SnCu4In (F-43m), fixed AgCu4Sn cell
functional: GGA-PBEsol
bulk resistivity at room temperature: 7 micro-ohm cm

RhTaTi2 (P4/mmm)
functional: GGA-PBEsol
bulk resistivity at room temperature: 33 micro-ohm cm

Ba2P (Fm-3m)
functional: r²SCAN
remark: doubtful: two programs disagree under PBEsol
bulk resistivity at room temperature: 56 micro-ohm cm

InScLuMg (F-43m), fixed MgLaScIn cell
functional: GGA-PBEsol
bulk resistivity at room temperature: 31 micro-ohm cm

Nb2V2C3 (R3m)
functional: r²SCAN
bulk resistivity at room temperature: 86 micro-ohm cm

AuPtMg2Ba (I4mm)
functional: r²SCAN
bulk resistivity at room temperature: 14 micro-ohm cm

Ba2Zn2SiAl (P-6m2)
functional: r²SCAN
bulk resistivity at room temperature: 62 micro-ohm cm

AgPd4Y (F-43m)
functional: r²SCAN
bulk resistivity at room temperature: 29 micro-ohm cm

NbZr5C2N4 (P-6m2)
functional: r²SCAN
bulk resistivity at room temperature: 31 micro-ohm cm

ZrPS (P4/nmm)
functional: r²SCAN
bulk resistivity at room temperature: 39 micro-ohm cm

Ta2NbIr (Ama2)
functional: r²SCAN
bulk resistivity at room temperature: 20 micro-ohm cm

Sn2Al3PtY3 (P-62m)
functional: GGA-PBEsol
bulk resistivity at room temperature: 56 micro-ohm cm

LuYRu2Si2 (P4mm)
functional: GGA-PBEsol
bulk resistivity at room temperature: 40 micro-ohm cm

Pd2LuBaP2 (P-3m1), fixed BaLaPd2P2 cell
functional: GGA-PBEsol
bulk resistivity at room temperature: 25 micro-ohm cm

AlAgTi6 (P-6m2)
functional: GGA-PBEsol
remark: doubtful
bulk resistivity at room temperature: 171 micro-ohm cm

SrMg2Si2 (I4/mmm), on the lattice of BaMg2Si2
functional: r²SCAN
bulk resistivity at room temperature: 59 micro-ohm cm

ZrTiHf2N4 (P2/m)
functional: r²SCAN
bulk resistivity at room temperature: 23 micro-ohm cm

WMo3 (Immm), on the lattice of TiMo3
functional: r²SCAN
bulk resistivity at room temperature: 6 micro-ohm cm

Ru2TiMg (P4/mmm)
functional: GGA-PBEsol
bulk resistivity at room temperature: 16 micro-ohm cm

B2 RuAl (Pm-3m), +1% biaxial strain in the (110) plane, other dimensions held
functional: GGA-PBEsol
bulk resistivity at room temperature: 7 micro-ohm cm
experiment: unstrained RuAl (Pm-3m): resistivity = 14.3 μΩ cm (polycrystal, 300 K, van der Pauw)

AuIr2Mg6 (P-3m1)
functional: GGA-PBEsol
bulk resistivity at room temperature: 19 micro-ohm cm

LaCu2GaGe (I4mm), on the lattice of LaRh2GaGe
functional: r²SCAN
bulk resistivity at room temperature: 16 micro-ohm cm

CuAl3 (P-3m1)
functional: GGA-PBEsol
bulk resistivity at room temperature: 5 micro-ohm cm

C15 Ni2Hf
functional: r²SCAN
bulk resistivity at room temperature: 58 micro-ohm cm

NbTa2TiC4 (Pmm2)
functional: GGA-PBEsol
bulk resistivity at room temperature: 17 micro-ohm cm

Co2LaB2 (I4/mmm), at 3 GPa
functional: r²SCAN
bulk resistivity at room temperature: 22 micro-ohm cm
experiment: Co2LaB2 (I4/mmm) at ambient pressure: resistivity = 70 μΩ cm (polycrystal, 300 K, DC four-probe)

NiTaP (P6_3/mmc)
functional: GGA-PBEsol
bulk resistivity at room temperature: 81 micro-ohm cm

V2MoB6 (P6/mmm)
functional: GGA-PBEsol
bulk resistivity at room temperature: 20 micro-ohm cm

Ti3HfC2N2 (Cmmm)
functional: r²SCAN
bulk resistivity at room temperature: 20 micro-ohm cm

Zn3AgCu2 (P4/mmm)
functional: GGA-PBEsol
bulk resistivity at room temperature: 5 micro-ohm cm

Ga3NiSr (I4mm)
functional: GGA-PBEsol
bulk resistivity at room temperature: 18 micro-ohm cm

SnZn2La2 (Immm)
functional: GGA-PBEsol
bulk resistivity at room temperature: 74 micro-ohm cm